DFT results

At the PBEsol level, Cu₂Pd₂Lu (space group Cmmm, No. 65) shows a volume per atom of 14.8 Å3/atom. At the r²SCAN level, Fe5Co4Al (space group P4/mmm) shows a volume per atom of 11.4 Å3/atom. At the r²SCAN level, Ti2Cu2Be15 (space group R-3m) shows a volume per atom of 9.2 Å3/atom. At the r2SCAN+rVV10 level, Al₁₁O₁₅N (space group P1, No. 1) shows a volume per atom of 9.1 Å3/atom. According to r2SCANh, TaHfO₃N (space group P2₁, No. 4) has a volume per atom of 11.1 Å3/atom. According to r2SCAN+rVV10, rhombohedral tungsten disulfide has a volume per atom of 18.1 Å3/atom. In experiments on it, the volume is 17.74 Å³/atom (diffraction). According to r²SCAN, ordered K₁.₅Na₁.₅ScIn₂O₆ (space group P3̄m1, No. 164) has a volume per atom of 13.2 Å3/atom. At the r2SCAN+rVV10 level, SnZnO₂ (space group Pca2₁, No. 29) shows a volume per atom of 15.7 Å3/atom. At the r²SCAN level, calcium peroxide (space group C2/c, No. 15) shows a volume per atom of 12.6 Å3/atom. At the r2SCAN+rVV10 level, HfZrCl8 (space group C2) shows a volume per atom of 26.0 Å3/atom. According to r²SCAN, Nb₂Ti₂PbBa₂KO₁₂ (space group P4̄m2, No. 115) has a volume per atom of 12.9 Å3/atom. At the r2SCAN+rVV10 level, Tc₃Mo₃InSe₈ (space group R3, No. 146) shows a volume per atom of 20.8 Å3/atom. At the r²SCAN level, SnCdCuK₂Cs₂As (space group Pmma, No. 51) shows a volume per atom of 36.9 Å3/atom. According to r²SCAN, IrNa₃B (space group P4/nmm, No. 129) has a volume per atom of 25.0 Å3/atom. According to r²SCAN, BiRhSm (space group Pnma, No. 62) has a volume per atom of 23.1 Å3/atom. According to r²SCAN, Tc₂TiSi (space group Fm3̄m, No. 225) has a volume per atom of 13.7 Å3/atom. According to HSEsol, OF2 (space group Aea2) has a volume per atom of 20.5 Å3/atom. According to HSE06+D3, ordered W₀.₅Mo₀.₅Se₂ (space group P6̄m2, No. 187) has a volume per atom of 19.2 Å3/atom. At the HSE06 level, ZnTlRbSiTe₄ (space group C2/c, No. 15) shows a volume per atom of 37.3 Å3/atom. According to r²SCAN, CdKBr₃ (space group R3̄, No. 148) has a volume per atom of 33.9 Å3/atom. At the HSEsol level, In₄MgSe₇ (space group P2₁, No. 4) shows a volume per atom of 28.2 Å3/atom. According to r²SCAN, MoTe (space group P63/m) has a volume per atom of 29.1 Å3/atom. According to r2SCAN+rVV10, Be₄MgSe₅ (space group P2₁, No. 4) has a volume per atom of 18.6 Å3/atom. According to r2SCAN+D4, titanium (space group R3̄m, No. 166) has a volume per atom of 17.3 Å3/atom. Experimentally, Ti (P63/mmc) has a volume of 17.66 Å³/atom (diffraction). According to HSE06, WTi₁₀MgO₂₄ (space group Immm, No. 71) has a volume per atom of 10.4 Å3/atom. According to r2SCAN+rVV10, SiTe2 (space group I-42d) has a volume per atom of 33.2 Å3/atom. According to r²SCAN, Ti2VB4C (space group R-3m) has a volume per atom of 8.6 Å3/atom. According to r²SCAN, BeTi₃B₅ (space group Pmma, No. 51) has a volume per atom of 8.9 Å3/atom. At the r²SCAN level, Ag₉Ti₄C₃ (space group R3̄m, No. 166) shows a volume per atom of 15.0 Å3/atom. At the rev-vdW-DF2 level, Ge₅Te₂ (space group P4̄m2, No. 115) shows a volume per atom of 27.6 Å3/atom. According to r2SCAN+rVV10, Cu2Bi4Te (space group R-3m) has a volume per atom of 28.7 Å3/atom. According to r²SCAN, Ru₈LiN (space group P3m1, No. 156) has a volume per atom of 12.7 Å3/atom.